Calculated properties

With r2SCAN+D3(BJ), we obtain for orthorhombic CsNaPtAs2 (space group Cmcm, orthorhombic) a conduction-band effective mass of 1.20 mₑ.
With r2SCAN+SOC, we obtain for a substitutional Au impurity at the Cu site (AuCu) in cubic Ca4Cu (space group Pm-3m, cubic) (1/8 substitution) (remark: doubtful) an average DOS within approximately ±0.4 eV of the Fermi level of 0.971 states/eV per atom.
With HISS, we obtain for Zn3Ga5 (space group R-3m) (remark: doubtful) an average DOS within approximately ±0.4 eV of the Fermi level of 0.247 states/eV per atom.
Calculations on neutral W on the Se site (WSe) (site 5 of 8) in triclinic Ta2WMoSe8 (space group P1, triclinic) (24-atom supercell) with r2SCAN+rVV10 yield an average DOS within approximately ±0.4 eV of the Fermi level of 0.299 states/eV per atom.
With N12-SX, we obtain for a tetragonal La2ScZn(110) slab (space group P4mm, tetragonal) (film 10.0 angstroms in thickness) a calculated energy gap of 0.00 eV.
With r²SCAN, we obtain for rhombohedral V3Ru3Ga2 (space group R3m, rhombohedral) a mean atomic volume of 13.4 Å3/atom.
Calculations on Ni2ZrGe2 (space group I4/mmm) with PET-OMat-S (machine-learned potential) yield a C44 of 62.19 GPa, a Poisson's ratio from the Hill-averaged bulk and shear moduli of 0.361, a speed of sound (longitudinal, polycrystalline) of 5.228 km/s, an aggregate shear-wave velocity VS of 2.441 km/s and an elastic Debye temperature θD of 332.4 K.
With HSE06, we obtain for a neutral vacancy on the Bi sublattice (VBi) in trigonal Ba3ScBi2O9 (space group P-3m1, trigonal) (30-atom supercell) (remark: doubtful: the run may have ended in a false, metastable or unconverged electronic or spin state) an average DOS within approximately ±0.4 eV of the Fermi level of 0.396 states/eV per atom.
With r²SCAN, we obtain for Ag substituting for Pt in PtPd3P (space group C2/m) (1 in 6) an average DOS within approximately ±0.4 eV of the Fermi level of 0.406 states/eV per atom.
With r²SCAN, we obtain for Ba2NH (space group P-3m1) a mean atomic volume of 23.0 Å3/atom. In experiments on Ba2NH (R-3m), the volume is 23.97 Å³/atom (293 K, diffraction).
With LDA, we obtain for a neutral vacancy on the Si sublattice (VSi) in tetragonal Sr5Si2As (space group I4/mcm, tetragonal) (pure-element reservoirs, 32-atom supercell) (remark: doubtful: it includes the strain energy of another functional's geometry) a ΔEf of 2.26 eV.
Calculations on hexagonal Co2Sn3 (space group P63/mmc, hexagonal) with GGA-PBEsol yield a mean atomic volume of 18.0 Å3/atom.
Calculations on an orthorhombic CsGaP(100) slab (space group Immm, orthorhombic) (film 7.7 angstroms in thickness) with MGGAC yield an ionization energy of 4.00 eV.
With r²SCAN, we obtain for a substitutional Fe impurity at the Cu site (FeCu) in monoclinic RhCuSe4 (space group P2/m, monoclinic) (1/4 substitution) a length of lattice vector a of 4.986 Å, a lattice constant b of 3.634 Å, a lattice parameter c of 6.846 Å, an average nearest-neighbor distance at the 4-coordinate dopant site of 2.420 Å and a ΔV_atom/V_atom of -0.153 %.
Calculations on monoclinic W5Al (space group C2/m, monoclinic) with EAM (force field) yield a mean atomic volume of 16.2 Å3/atom.
Calculations on the (100) surface of Ni3Cu2Ga (space group Cmmm) (11.0 Å film) with GGA-PBEsol yield a WF of 4.89 eV.